Simulation summary

At the Stillinger-Weber (force field) level, ordered Hg₀.₅Zn₀.₅Se in P3m1 (under uniaxial strain of -2% in the [0001] direction) shows an E_strain of 2.037 meV atom⁻¹ and a uniaxial normal stress (compression negative) of -1.289 GPa.
According to PBEsol+D3, Ba2OTe in P3m1 has a cell volume per atom of 37 Å^3/atom. Experiment gives Ba2OTe (P4/nmm) a volume of 31.49 Å³/atom (200 K, diffraction).